ordered RbCl₀.₅Br₀.₅ (P4/mmm, #123) by TPSS -> theoretical energy band gap 4.95 eV
disodium diselenide (P1̄, #2), on the lattice of NaS by PBEsol -> theoretical energy band gap 0.57 eV
Na₂CaHfTe₄ (P2/m, #10), at 8 GPa by mBJ -> theoretical energy band gap 0.38 eV
CsCu (Pm3̄m, #221), on the lattice of CsAu by sX-LDA -> theoretical energy band gap 0.00 eV
Mg₄HfGe₃O₁₂ (P1̄, #2) by DD-RSH-CAM -> theoretical energy band gap 6.68 eV
Ti₂V₃S₄Se₆ (P3m1, #156), on the lattice of Ti2Sn3S4Se6 by HSE06 -> theoretical energy band gap 0.00 eV
KRbTl₂O₂ (Cm, #8), -2.4% biaxial strain in the (010) plane, other dimensions held by BLYP -> theoretical energy band gap 1.35 eV
AgMg2GaO4 (I-42m), +3.38% shear strain between [001] and [100] by DD-PBE0 -> theoretical energy band gap 3.34 eV
zinc-blende gallium monophosphide (F4̄3m, #216) by HSE06 -> theoretical energy band gap 2.35 eV; vs observed: band gap = 2.3 eV (p-type)
Cd₂HgS₂Se (P1, #1) by GLLB-SC -> theoretical energy band gap 1.32 eV
TaTe4 (P4/mcc), +1.6% uniaxial strain along [001] by HSE06 -> theoretical energy band gap 0.00 eV; vs observed: unstrained TaTe4 (P4/mcc): band gap = 0 eV (metallic, no gap)
Hf₂TiSnS₄Se₄ (C2/m, #12) by rVV10 (remark: doubtful: it relaxed to a cell whose proportions differ from the given one's by over 8%) -> theoretical energy band gap 0.00 eV